First-principles data

tetragonal In3Sr2Ba in P4/mmm, (110)-oriented surface, d_slab = 8.6 Å by HSE06 (remark: doubtful: it includes the strain energy of another functional's geometry) => specific surface energy 0.5 J m⁻²
monoclinic Al3Fe2Re in P2/m by PBEsol => total magnetic moment per atom 0.2 μB/atom
Ca4In2O in I41/amd, Pb substituting for Ca (13-fold site), 1 in 16 by PBEsol => substitutional energy 1.0 eV
monoclinic InAgTi in C2/m, (100)-oriented surface, d_slab = 14.3 Å by PBEsol+DMFT => maximum long-time d-shell magnetic moment in the paramagnetic phase 0.843 Bohr magnetons, max. d-shell μ_inst 1.820 Bohr magnetons, quasiparticle mass enhancement factor m*/mb 1.700
Cu in Fm-3m, Rh substituting for Cu, 1 in 27 by HSE06 (remark: doubtful) => density of electronic states g(E) within roughly 0.4 eV on either side of the Fermi level 0.196 states/eV per atom
monoclinic Pt5Mn3 in P2/m, V_Mn^× center (next to 2 Mn and 10 Pt), 32-atom simulation cell by PBEsol => average outward displacement of the defect's nearest neighbors -0.021 Å, largest atomic shift in the host crystal 0.058 Å
monoclinic Bi2Ir in C2/m, (110)-oriented surface, d_slab = 7.8 Å by HISS => E_vac − EF 4.6 eV
monoclinic ScYLi2Se4 in P2/m, Li_Y^× center, 32-atom simulation cell, with respect to the elemental phases by SCAN+rVV10 (remark: doubtful: it includes the strain energy of another functional's geometry) => energy of formation 5.2 eV
NiPtBi2 in P-3m1, (11-20) surface, 6.4 Å film by HSE06 (remark: doubtful: it includes the strain energy of another functional's geometry) => specific surface energy 0.8 J m⁻²
NiPd3Au3In2 in Cm by HSE06 => cell volume per atom 16 Å³/atom
rhombohedral TaBiBa2O6, Mg_Bi center, on 1 of 4 sublattice sites by HSE06 (remark: doubtful: it includes the strain energy of another functional's geometry) => substitutional energy -2.6 eV
tetragonal ZnAuFe in P4/nmm, (101)-oriented surface, d_slab = 11.3 Å by PBEsol+DMFT => theoretical band gap 0.0 eV
Y2Ni4AuAs3 in P-4m2, neutral Y-on-Ni antisite (site 1 of 3), 30-atom cell, from the pure elements by BEEF-vdW (remark: doubtful: it includes the strain energy of another functional's geometry) => energy of formation 1.8 eV
triclinic Ga13Si2Al5B5As25 in P1, long dopant–dopant distance by r2SCAN => theoretical largest energy gap near the Fermi level 0.951 eV, theoretical energy gap between occupied and unoccupied states 0.000 eV
TiIrGe in P-6m2 by PBEsol => theoretical band gap 0.0 eV [experiment: TiIrGe (Pnma): band gap 0 eV (a metal, no gap)]
orthorhombic BeSiN2 in Pna21, B substituting for Be, 1 in 8 by HSE06 => theoretical largest energy gap near the Fermi level 6.119 eV, theoretical energy gap between occupied and unoccupied states 0.000 eV
Ti2CoCu3Al2 in Pm, neutral Co-on-Cu antisite (next to 3 Al, 2 Co, 2 Cu and 2 Ti), 32-atom cell by PBEsol => density of electronic states g(E) within roughly 0.4 eV on either side of the Fermi level 0.719 states/eV per atom
TiNbMoZn in P4mm, (110) surface, 6.9 Å film by r2SCAN => specific surface energy 2.2 J m⁻²
monoclinic HfSTe in P2/m, isolated sheet, N = 2 layers by r2SCAN+rVV10 => theoretical band gap 0.0 eV
rhombohedral AlZn3 in R-3m, (11-20)-oriented surface, d_slab = 5.6 Å by PBEsol => specific surface energy 0.9 J m⁻²
Ti3CoAl8 in P2/m, neutral Co-on-Ti antisite (next to 10 Al and 2 Co), 24-atom cell, from the pure elements by SevenNet-0 (machine-learned potential) => energy of formation 0.7 eV
tetragonal PdTa in P4/nmm, Sb_Ta center, on 1 of 16 sublattice sites by GAM => substitutional energy -0.4 eV
orthorhombic NiScSi3 in Cmmm by HSE06 => theoretical band gap 0.0 eV
monoclinic VNb5 in C2/m, (010)-oriented surface, d_slab = 13.6 Å by HSE06 (remark: doubtful: it includes the strain energy of another functional's geometry) => specific surface energy 2.1 J m⁻²